Simulation summary

When trigonal VMoN₂ (P3m1, #156) ((0001) plane strained biaxially by -1.5%) is calculated with PBE, the density of states within about 0.2 eV of the Fermi level is 0.380 states/eV per atom.

We ran LDA on monoclinic SnReS₄ (P2/m, #10) (remark: doubtful: it includes the strain energy of another functional's geometry) and found that its formation energy is -0.43 eV/atom.

When Na2MnNiO4 (I-4m2) (-2.4% biaxial strain in the (100) plane) is calculated with PBE, the density of states within about 0.2 eV of the Fermi level is 0.255 states/eV per atom, the spin polarisation near the Fermi level is 24.97 % and the largest spin moment on one atom is 3.323 μB.

We ran PBE on monoclinic lithium zirconium oxide (+1% biaxial strain in (001), no Poisson relaxation) and found that its mean electron effective mass is 0.79 m_e.

When LiAuF6 (R-3) (+0.8% biaxial strain in the (0001) plane) is calculated with HSE06@PBE, the calculated smallest direct gap is 4.386 eV.

We ran GLLB-SC on rhombohedral CsKH₆SnO₆ (R3, #146) ((0001) plane strained biaxially by +3%) and found that its calculated smallest direct gap is 6.933 eV.

When tetragonal SnSiO₄ (I-4, #82) is calculated with GW (G₀W₀@PBE), the calculated band gap is 5.94 eV.

We ran PBEsol on rhombohedral Al₄PAs₃ (R3m, #160) ((0001) plane strained biaxially by +1.5%) and found that its lattice constant a is 4.037 Å, its lattice constant c is 38.69 Å, its density is 3.317 g/cm³, its mean distance to the nearest neighbour is 2.436 Å, its shortest distance from Al to its first shell of neighbours is 2.374 Å and its longest distance from Al to its first shell of neighbours is 2.469 Å.

When ZnHgSeTe (R3m) is calculated with PBEsol, the volume is 28.3 Å³/atom.

When trigonal Cu₄AlGa₃O₈ (P-3m1, #164) is calculated with PBEsol, the formation energy is -1.59 eV/atom.

We ran SevenNet-l3i5 (machine-learned potential) on rhombohedral Hf₃Zr₂O₄N (R3m, #160) and found that its formation energy is -2.14 eV/atom.

We ran EAM (force field) on hexagonal TaMoCo₆ (P-6m2, #187) ((0001) plane strained biaxially by -1.5%) and found that its volume is 11.9 Å³/atom.

When Co3InN (Pm-3m) (spins ferromagnetic) is calculated with LDA (remark: doubtful: it includes the strain energy of another functional's geometry), the formation energy is -0.25 eV/atom.

We ran B3LYP on tetragonal Na₂La₂Si₃O₁₀ (I4/mmm, #139) (-2.4% biaxial strain in (001), no Poisson relaxation) and found that its calculated band gap is 4.49 eV.

We ran HSE06 on a two-dimensional (2D) nanosheet of HfTiSiGeTe₈ and found that its calculated band gap is 1.16 eV.

When hexagonal PdRuSi (P-62m, #189) ((0001) plane strained biaxially by +1%) is calculated with PBEsol, the net magnetic moment is 0.10 μB/atom.

When InI (Pm-3m) is calculated with LDA, the calculated smallest direct gap is 0.725 eV.

When a two-dimensional (2D) nanosheet of Sc₄COCl₄ (in-plane strain: +3%, biaxial) is calculated with PBEsol, the work function is 4.36 eV.

We ran PBE on hexagonal Li₈CoO₆ (P6₃cm, #185) (ε_[0001] = +1%, uniaxial) (remark: doubtful) and found that its net magnetic moment is 0.07 μB/atom.

We ran PBE on α-cristobalite silicon(IV) oxide (P4₁2₁2, #92) (ε_[110] = +2%, uniaxial) and found that its energy relative to the unstrained cell is 0.786 meV/atom and its uniaxial stress, positive in tension is 1.153 GPa.

We ran PBEsol on monoclinic Nd₂Ru₃Fe₃Si₄ (P2/m, #10) and found that its mean distance from the Nd site to its 20 nearest neighbours is 3.224 Å.

We ran r2SCAN on orthorhombic PdPtSn₈ (C222, #21) and found that its longest distance from Pd to its first shell of neighbours is 2.821 Å.

When monoclinic NiLiSe₂S₂ (P2/m, #10) is calculated with PET-OMat-S (machine-learned potential) (remark: without LO-TO splitting), the highest zone-center phonon frequency is 442 cm-1.

When a two-dimensional (2D) nanosheet of PbSnAs₂ is calculated with PBE+D3(BJ) (remark: doubtful), the ionization energy is 4.21 eV.

We ran MS2 on 1T-SnSSe ((0001) plane strained biaxially by -0.75%) (remark: doubtful) and found that its hole mass (harmonic mean over directions) is 0.631 m_e.

We ran LDA on PbFCl-type zirconium oxide sulfide and found that its volume is 13.2 Å³/atom. When ZrOS (P213) is measured, the volume is 15.40 Å³/atom (diffraction).

When trigonal CdZnS₂ (P3m1, #156) is calculated with PBEsol, the volume is 21.9 Å³/atom.

We ran r2SCAN on monoclinic Sc₃AlN₄ (Cm, #8) and found that its mean electron effective mass is 0.49 m_e.

When orthorhombic Al₄P₃As (Pmm2, #25) is calculated with vdW-DF-C09 (remark: doubtful: it includes the strain energy of another functional's geometry), the energy relative to the Amm2 order is -0.726 meV/atom.

We ran r2SCAN on monoclinic Mg₂GeSiN₄ (Pc, #7) (under 2.5 GPa pressure) and found that its volume is 11.0 Å³/atom.

We ran vdW-DF-C09 on Ba2ZrPbO6 (P4/mmm) (-0.5% biaxial strain in the (110) plane) (remark: doubtful) and found that its hole mass (harmonic mean over directions) is 1.169 m_e.

We ran PBE on orthorhombic copper(II) metasilicate (CuSiO₃) (Pmn2₁, #31) and found that its density is 3.215 g/cm³, its mean distance to the nearest neighbour is 1.670 Å, its lattice constant a is 2.854 Å, its lattice constant b is 5.113 Å, its lattice constant c is 9.884 Å and its mean distance from the Cu site to its 4 nearest neighbours is 2.094 Å.